Mg₆S₅Te (space group Cm) by HISS → computed Eg 3.07 eV
6H-SZn (space group P6₃mc) by GGA-PBEsol → cell volume per atom 19.2 A^3/atom [observed: SZn (10-layer polytype, P63mc): volume 19.76 Å³/atom (diffraction)]